DFT results

At the r2SCAN level, CsPSSe2 (space group #71) shows an average volume per atom of 34 Å3/atom.
According to mBEEF, Ba4Bi2O (space group #107) has a computed band gap of 0.9 eV.
According to PBEsol, ZnAlSbS (space group #160) (remark: without LO-TO splitting) has a highest Γ-point phonon frequency of 408 cm^-1.
According to GFN1-xTB (tight binding), Ge3C (space group #160) (uniaxial strain ∥ [11-20]: -2.25%) has an average volume per atom of 19 Å3/atom.
At the QSGW level, gallium tantalate (space group #65) (uniaxial strain ∥ [100]: +2%) shows a computed band gap of 4.6 eV. Experimentally, unstrained GaTaO4 (P2/c) has a band gap of 4.61 eV (powder, diffuse reflectance).
According to DD-r2SCANH, In4AlGaN6 (space group #6) (uniaxial strain ∥ [100]: +2%) has a computed lowest direct bandgap of 1.348 eV.
According to PBEsol, LiBeAs (space group P63mc) has a formation enthalpy of -0.5 eV atom⁻¹.
According to MACE-MPA-0 (machine-learned potential), Ag2Sb (space group #225) has a Hill-averaged shear modulus GH of 6.75 GPa, a Hill Young's modulus EH of 19.46 GPa, an elastic constant C11 of 59.49 GPa, an elastic constant C12 of 53.66 GPa, an elastic constant C44 of 11.71 GPa and a ν (Hill average) of 0.442.